Within HSE06, B27-TiB (+1.2% equibiaxial strain in (010)) is found to have a mean atomic volume of 10.7 Å^3/atom. In the lab, unstrained TiB (Pnma) shows a volume of 10.67 Å³/atom (diffraction).
ScGeSe3 in Cmc21 was studied in r2SCAN+rVV10, where its mean atomic volume equals 24.0 Å^3/atom.